First-principles data

r2SCAN+D3(BJ) predicts that KRb3Se2Br6Cl6 in R3m has a computed band gap of 2.26 eV.

HSE06 gives a sheet of SnPtS2Se2 in Pm (number of layers: 3) a computed band gap of 1.31 eV.

r²SCAN predicts that the (0 0 1) face of In2WO6 in P42/mnm (thickness t = 19.3 Å) has a computed band gap of 1.91 eV.

PBE+D3(BJ) predicts that a sheet of Hf3S5Se in R3 (number of layers: 3) has a computed band gap of 0.94 eV. Experiment gives bulk Hf3S5Se (alloy, P-3m1) a band gap of 1.73 eV (300 K, optical absorption edge).

HSE06@PBE gives wurtzite CdS in P63mc a computed band gap of 2.00 eV. When CdS (P63mc) is measured, the band gap is 2.4 eV (bulk).

HSE06@PBE gives the (001) surface of alpha-cristobalite SiO2 in P41212 (10.6 Å film) a computed band gap of 5.54 eV. In experiments on bulk SiO2 (phase not stated), the band gap is 9.0 eV (300 K).

r2SCAN+rVV10 predicts that a sheet of Ga3SeS2 in C2/m (number of layers: 3) has a computed band gap of 1.97 eV.

PBE0@PBE gives Be2ZnCdSe3Te in Pmm2 a computed band gap of 2.48 eV.